Compound & Space group & Case & expt. & Functional & Remark & Result \\
\hline
MoReSe4 & - & sheet, +1% biaxial strain in its plane & - & DFT-LDA & - & work function 4.52 eV \\
2H-SiC & P63mc & -0.8% biaxial strain in the (10-10) plane & unstrained SiC (phase not stated): electron mass 0.6 m_e & DFT (PBE) & - & electron effective mass 0.36 m0 \\
Ba$_2$O$_9$SrTi$_3$ & No. 65 & - & - & AM05 & doubtful & hole eff. mass (directional harmonic avg.) 1.116 m0 \\
w-AlN & - & - & volume 10.43 Å³/atom (diffraction) & PET-OMat-S+D3(BJ) (machine-learned potential) & - & mean atomic volume 10.4 Å³ per atom \\
Al$_3$O$_6$Y & No. 146 & - & - & SCAN & - & mean atomic volume 9.5 Å³ per atom \\
Ge2ZrTiO6 & I4mm & - & - & r2SCAN meta-GGA & - & crystallographic density D$_x$ 4.710 g/cm^3; mean nearest-neighbour distance 1.950 Å; unit cell dimension a 5.420 Å; lattice constant c 9.130 Å; average Ge-site bond length (8 nearest neighbors) 2.557 Å \\
MoS$_2$Se$_2$W & - & 2D slab, in-plane ε$_{xx}$ = ε$_{yy}$ = +1.6% & - & DFT (PBEsol) & - & strain-induced change in total energy 6.964 meV/atom; mean in-plane stress (σ$_{xx}$ + σ$_{yy}$)/2 (negative in compression) 2.421 N/m \\
Co$_2$Fe$_5$MnNi$_2$ & No. 123 & - & - & PET-OMat-S (machine-learned potential) & - & lowest q = 0 optical phonon frequency ν$_{opt}$ (minus sign if imaginary) 85.78 cm⁻¹ \\
AgBi$_3$Na$_2$S$_6$ & No. 12 & - & - & DFT (PBE) & - & unit cell dimension a 20.97 Å; b-axis length 4.053 Å; lattice constant c 7.126 Å; crystallographic density D$_x$ 5.649 g/cm^3; mean nearest-neighbour distance 2.824 Å; conventional unit-cell parameter β 109.2 ° \\
LaMn2Ge2 & I4/mmm & -3% biaxial strain in the (001) plane & - & MACE-MPA-0 (machine-learned potential) & - & mean atomic volume 18.2 Å³ per atom \\
O$_6$Pb$_2$SbV & No. 38 & - & - & DFT (PBE) & doubtful: it includes the strain energy of another functional's geometry & formation energy from the elements -1.45 eV/atom \\
MgS$_2$Sn & No. 129 & - & - & optB88-vdW & - & hole eff. mass (directional harmonic avg.) 1.133 m0 \\
Cd$_2$MgTe$_3$ & No. 186 & - & - & DFT (PBE) & - & B$_0$ 35 GPa \\
Br$_2$CuO$_2$Sr$_2$ & No. 139 & +2.25% axial strain in the [001] direction & unstrained Br2CuO2Sr2 (I4/mmm): volume 19.50 Å³/atom (diffraction) & PBE+D3(BJ) & - & mean atomic volume 19.6 Å³ per atom \\
InN$_6$Sc$_3$Y$_2$ & No. 8 & (001)-plane biaxial strain: -3.6% & - & DFT (PBE) & - & calculated E$_g$^dir 0.413 eV \\
BiCa$_2$NbO$_6$ & No. 123 & - & - & SevenNet-l3i5 (machine-learned potential) & without LO-TO splitting & top zone-centre optical mode 678 cm⁻¹ \\
MoN$_2$W & No. 156 & - & - & DFT (PBEsol) & doubtful: it includes the strain energy of another functional's geometry & formation energy from the elements -0.27 eV/atom \\
KLi$_7$O$_4$ & No. 215 & - & - & MACE-MPA-0 (machine-learned potential) & - & mean atomic volume 10.2 Å³ per atom \\
AgInTe$_2$ & No. 160 & - & AgInTe2 (I-42d): formation enthalpy -115 kJ/mol (at 298 K, by electromotive force measurements) & PBE+D3 & - & formation energy from the elements -0.21 eV/atom \\
AuCu3-type Tl$_3$Y & No. 221 & - & - & DFT-LDA & doubtful & mean density of states in a window of roughly ±0.2 eV centred on E$_F$ 0.438 states/eV per atom \\
PdTi$_2$Zn & No. 123 & (001)-plane biaxial strain: -2% & - & r2SCAN meta-GGA & - & mean density of states in a window of roughly ±0.2 eV centred on E$_F$ 1.012 states/eV per atom; mean Fermi velocity ⟨v$_F$⟩ 2.631 10⁵ m/s \\
As$_2$CdPb$_2$ & No. 36 & sheared by +3% between the [100] and [001] axes & - & rev-vdW-DF2 & doubtful & electron effective mass 0.34 m0 \\
beta-N$_4$Sn$_3$ & - & - & - & PET-MAD-S 1.6 (machine-learned potential) & - & formation energy from the elements 0.20 eV/atom \\
B$_3$Ba$_3$F$_3$HgMg$_2$O$_9$ & No. 146 & - & - & SevenNet-0 (machine-learned potential) & without LO-TO splitting & top zone-centre optical mode 1266 cm⁻¹ \\
In$_3$STe$_2$ & No. 164 & (0001)-plane biaxial strain: +1.5% & - & r2SCAN meta-GGA & - & mean atomic volume 27.9 Å³ per atom \\
GeSiZr$_2$ & No. 47 & - & - & DFT (PBEsol) & - & formation energy from the elements -0.66 eV/atom \\
B$_3$Ga$_4$P$_7$ & No. 8 & +1.5% axial strain in the [001] direction & - & GLLB-SC & - & calculated energy band gap 1.16 eV \\
LiAgSe & P4/nmm & -1% biaxial strain in the (001) plane & - & DFT (PBE) & - & mean atomic volume 18.2 Å³ per atom \\
O$_6$SeW & - & 2D slab & - & DFT (PBEsol) & - & mean nearest-neighbour distance 1.756 Å; separation of the outermost nuclei along the surface normal 6.658 Å; unit cell dimension a 3.631 Å; b-axis length 3.753 Å; average Se-site bond length (5 nearest neighbors) 1.900 Å \\
PtZnGe2 & P-3m1 & - & - & SevenNet-0 (machine-learned potential) & - & lowest q = 0 optical phonon frequency ν$_{opt}$ (minus sign if imaginary) -49.10 cm⁻¹ \\
Br$_3$Cl$_3$Cs$_2$Pb$_2$ & No. 47 & - & - & PET-MAD-S 1.6 (machine-learned potential) & without LO-TO splitting & top zone-centre optical mode 218 cm⁻¹ \\
FeSi-type RhSn & - & +0.5% axial strain in the [110] direction & - & rSCAN & doubtful & mean density of states in a window of roughly ±0.2 eV centred on E$_F$ 0.230 states/eV per atom \\